TlY(SO4)2 [C2/m] / r2SCAN meta-GGA / r2SCAN band gap without spin-orbit coupling 5.83 eV
Ba2PbO3 [P-1] / r2SCAN meta-GGA / r2SCAN band gap without spin-orbit coupling 3.00 eV
Zn3GaB6PO12 [R3m] / r2SCAN meta-GGA / r2SCAN band gap without spin-orbit coupling 4.80 eV
C16H12O2 [P21] / r2SCAN meta-GGA / r2SCAN band gap without spin-orbit coupling 2.45 eV
Cu2CdGeTeSe3 [Cm] / r2SCAN meta-GGA / r2SCAN band gap without spin-orbit coupling 0.16 eV
SrCa2Sb2 [P-3m1] / r2SCAN meta-GGA / r2SCAN band gap without spin-orbit coupling 1.52 eV
SrCa5S6 [C2/m] / r2SCAN meta-GGA / r2SCAN band gap without spin-orbit coupling 2.82 eV
CeCuInS3 [Cmcm] / r2SCAN meta-GGA / r2SCAN band gap without spin-orbit coupling 0.44 eV
Mg2ZnN2 [I4/mmm] / r2SCAN meta-GGA / r2SCAN band gap without spin-orbit coupling 0.74 eV
Mg3Hf2ZrN6 [C2/m] / r2SCAN meta-GGA / r2SCAN band gap without spin-orbit coupling 1.52 eV
MgTi2O5 [P21] / r2SCAN meta-GGA / r2SCAN band gap without spin-orbit coupling 3.40 eV [expt.: MgTi2O5 (alloy, Cmcm): band gap 3.4 eV]
AlSeI [Pca21] / r2SCAN meta-GGA / r2SCAN band gap without spin-orbit coupling 3.40 eV
BaIrH5 [Pna21] / r2SCAN meta-GGA / r2SCAN band gap without spin-orbit coupling 2.75 eV
C13H10N4O [P-1] / r2SCAN meta-GGA / r2SCAN band gap without spin-orbit coupling 3.19 eV
ZnBeSe2 [Pmc21] / r2SCAN meta-GGA / r2SCAN band gap without spin-orbit coupling 2.98 eV
In(NO3)3·5H2O [C2/c] / r2SCAN meta-GGA / r2SCAN band gap without spin-orbit coupling 4.24 eV
Sr2SnS3F2 [Pnma] / r2SCAN meta-GGA / r2SCAN band gap without spin-orbit coupling 2.53 eV [expt.: Sr2SnS3F2 (orthorhombic): band gap 3.06 eV]
K2O2 [Immm] / r2SCAN meta-GGA / r2SCAN band gap without spin-orbit coupling 2.69 eV
Rb2PbCl4F2 [C2/m] / r2SCAN meta-GGA / r2SCAN band gap without spin-orbit coupling 2.27 eV
Y4Al2O9 [P21/c] / r2SCAN meta-GGA / r2SCAN band gap without spin-orbit coupling 5.15 eV
Rb3PaSe8 [I-42m] / r2SCAN meta-GGA / r2SCAN band gap without spin-orbit coupling 1.44 eV
C9H14Cl3HgN [Ama2] / r2SCAN meta-GGA / r2SCAN band gap without spin-orbit coupling 3.58 eV
Rb2AgInF6 [Fm-3m] / r2SCAN meta-GGA / r2SCAN band gap without spin-orbit coupling 2.35 eV
orthorhombic BaCl2 [Pnma] / r2SCAN meta-GGA / r2SCAN band gap without spin-orbit coupling 5.51 eV
(C4H8O2S2)(C4H6O4) [P-1] / r2SCAN meta-GGA / r2SCAN band gap without spin-orbit coupling 4.89 eV
RbLu(SeO4)2 [P-3] / r2SCAN meta-GGA / r2SCAN band gap without spin-orbit coupling 4.77 eV
NaLi(NO3)2 [C2/c] / r2SCAN meta-GGA / r2SCAN band gap without spin-orbit coupling 3.52 eV
Ca(N3)2 [Fddd] / r2SCAN meta-GGA / r2SCAN band gap without spin-orbit coupling 3.90 eV
Rb2U3O8(TeO3)2 [P-1] / r2SCAN meta-GGA / r2SCAN band gap without spin-orbit coupling 2.25 eV
CsTlAg2Br6 [R3] / r2SCAN meta-GGA / r2SCAN band gap without spin-orbit coupling 0.38 eV
SrGaH4I [C2/m] / r2SCAN meta-GGA / r2SCAN band gap without spin-orbit coupling 4.06 eV
RaCu2O2 [I41/amd] / r2SCAN meta-GGA / r2SCAN band gap without spin-orbit coupling 1.64 eV